First-principles data

Within GGA-PBEsol, a PbSnSSe(010) slab (No. 11) (6.3 Å thick film) is found to have an EA of 4.03 eV.
Ra at the Cs position (Ra_Cs) in Cs2KMoF6 (No. 225) (1 of 6 replaced) was studied in r²SCAN, where its total spin moment m_s of the cell equals 8 μB and its maximum local spin moment equals 1.959 μB.
Experiment gives undoped MgGeO3 (Pbca) an optical gap of 5.68 eV (polycrystal, 295 K, diffuse reflectance). Sn at the Ge position (Sn_Ge) in clinopyroxene MgGeO3 (1 of 8 replaced) was studied in RS-DDH, where its computed max. energy gap near E_F equals 5.626 eV and its computed electronic gap between occupied and empty levels equals 5.626 eV.
Within HSE, the (100) surface of BaRhIrSn2 (P4/nmm) (6.9 Å film) is found to have a computed energy band gap of 0.00 eV.